First-principles data

(100) tetragonal RuCuAl4 surface (I422), t_film = 8.9 Å by r2SCAN => average DOS within approximately ±0.2 eV of the Fermi level 0.504 states/eV per atom
(11-20) trigonal Sn3SeTe2 surface (P-3m1), t_film = 8.9 Å by HSE06 => theoretical minimum direct band gap 1.047 eV
(001) orthorhombic FeB surface (Cmcm), t_film = 5.9 Å by PBE => net magnetic moment μ 0.7 μB per atom
(11-20) rhombohedral LaAlO3 surface (R-3c), t_film = 8.0 Å by PBEsol => E_vac − E_CBM 2.4 eV
Sr2ZrTiO6 (I4/m) by PBEsol => low-frequency dielectric constant 74
(11-20) trigonal ordered In0.5Al0.5Sb0.5As0.5 surface (P3m1), t_film = 19.7 Å by PBE => E_vac − E_CBM 4.4 eV
double perovskite Ba2MgWO6 (Fm-3m) by BLYP => bulk modulus B0 114 GPa [lab value: bulk modulus 137 GPa (powder, high-pressure equation of state)]
In3Al2P5 (Cm), neutral O interstitial, 30-atom cell, from the pure elements by PBE => formation energy -2.3 eV
monoclinic NbWS4 (Cm), atomically thin sheet, 2 layers thick by r2SCAN+D3(BJ) => electron work function 6.1 eV
(11-20) hexagonal ZrWN2 surface (P-6m2), t_film = 7.3 Å by r2SCAN (remark: doubtful: it includes the strain energy of another functional's geometry) => surface energy per unit area 0.9 J m⁻²
(001) tetragonal LiTiO2 surface (I4_1/amd), t_film = 4.2 Å by r2SCAN+rVV10 => average DOS within approximately ±0.2 eV of the Fermi level 0.319 states/eV per atom
orthorhombic PtPdRu2Ni2Si3 (Amm2) by PBE => V/N 13 Å^3/atom